First-principles data

Formula; Space group; Case; Theory; Remark; Result; observed
TiSi2-type RuAl2; -; -3% biaxial strain parallel to (001); PET-MAD-S 1.6 (machine-learned potential); -; "strain-induced change in total energy 28.54 meV/atom; mean in-plane stress σ∥ (positive = tensile) -11.99 GPa"; -
SrIn2H2; P-3m1, No. 164; -; HSE06; -; bulk modulus 38 GPa; -
ZnAl2SnO6; P-3m1, No. 164; -; r2SCAN+D3(BJ); -; lowest optical-branch frequency at the BZ center (negative for an imaginary mode) 54.75 cm-1; -
MgYCu4; F-43m; -; MACE-MPA-0 (machine-learned potential); -; mean atomic volume 16.0 Å3/atom; -
Ti2N2O; C2/m, No. 12; -; MS-B86bl; doubtful: it includes the strain energy of another functional's geometry; formation energy -1.79 eV per atom; -
SrYGa; I4/mmm; -; HSE06; -; calculated band gap 0.00 eV; -
Ag2HgSiTe4; I-42m, No. 121; -; PET-OMat-S (machine-learned potential); -; formation energy -0.12 eV per atom; -
SrCdH2O2F2; Pm, No. 6; -; r²SCAN; without LO-TO splitting; highest optical phonon frequency at Γ 3598 cm-1; -
PdPtAuCu2; Cm, No. 8; at p = 10 GPa; r2SCAN+SOC; -; density of states within about 0.2 eV of the Fermi energy 0.414 states/eV per atom; -
CrP; I41md; on the lattice of VP; TASK; -; net magnetic moment μ 0.88 μB per atom; -
ScLaZnIn; F-43m; -; PBEsol; -; formation energy -0.36 eV per atom; -
BaSrMgAs2; Cmc2_1, No. 36; at p = 2 GPa; MACE-MPA-0 (machine-learned potential); -; mean atomic volume 29.2 Å3/atom; -
Rh4CuAl5; P4/mmm; -; PET-OMat-S (machine-learned potential); -; "isotropic shear modulus μ (Hill approximation) 82.24 GPa; polycrystalline Young's modulus (Hill) 212.4 GPa; elastic tensor component C11 266.1 GPa; elastic tensor component C12 115.5 GPa; elastic tensor component C13 135.3 GPa; elastic tensor component C33 222.9 GPa"; -
Li4BaAs2; R-3m, No. 166; -; PBEsol; -; Debye temperature from elastic constants 342.2 K; -
MgTe; F-43m; +1% uniaxial strain along [001]; HSE12; -; calculated band gap 3.50 eV; unstrained MgTe (F-43m): band gap 3.5 eV (quoted in the Experimental column of Table 1)
ordered Mg0.5Hg0.5Te; I-42d, No. 122; -; r2SCAN-L; -; calculated band gap 1.10 eV; -
NaGaO2; R-3m, No. 166; +2% biaxial strain parallel to (0001); PET-OMat-S (machine-learned potential); -; mean atomic volume 11.1 Å3/atom; unstrained NaGaO2 (Pna21): volume 13.12 Å³/atom (diffraction)
Ta2CB; P-6m2, No. 187; -; r²SCAN; -; "300 K lattice-scattering resistivity in the basal plane 43.84 micro-ohm cm; c-axis resistivity due to electron-phonon scattering at 300 K 7.016 micro-ohm cm; e-ph coupling constant 0.496; mean free path of electrons at 300 K 10.67 nm"; -
RuPtP; F-43m, No. 216; -; BLYP; -; "elastic tensor component C44 30.36 GPa; Poisson's ratio (Voigt–Reuss–Hill average) 0.356; vL (polycrystal) 4.776 km/s; aggregate shear-wave velocity VS 2.258 km/s; Debye temperature from elastic constants 301.9 K"; -
SiO2; I-4, No. 82; -; DD-RSH-CAM; -; calculated band gap 11.18 eV; SiO2 (phase not stated): band gap 9.0 eV (300 K)
SnSi4; C2/m; -; LDA; doubtful: it includes the strain energy of another functional's geometry; formation energy 0.09 eV per atom; -
MgCdZn3S5; R3m, No. 160; -; PET-MAD-S 1.6 (machine-learned potential); -; formation energy -1.09 eV per atom; -
HfS3; P2_1/m, No. 11; +3% uniaxial deformation along [100], cell otherwise fixed; DD-RSH-CAM; -; calculated lowest direct bandgap 2.262 eV; HfS3 (monoclinic ZrSe3-type, P21/m): smallest direct gap 2.3 eV (nanostructure, UV-vis-NIR absorption)
RbNa2CuO2; I4/mmm; -; PBEsol; -; "elastic tensor component C33 49.93 GPa; elastic tensor component C44 1.24 GPa; Poisson's ratio (Voigt–Reuss–Hill average) 0.407"; -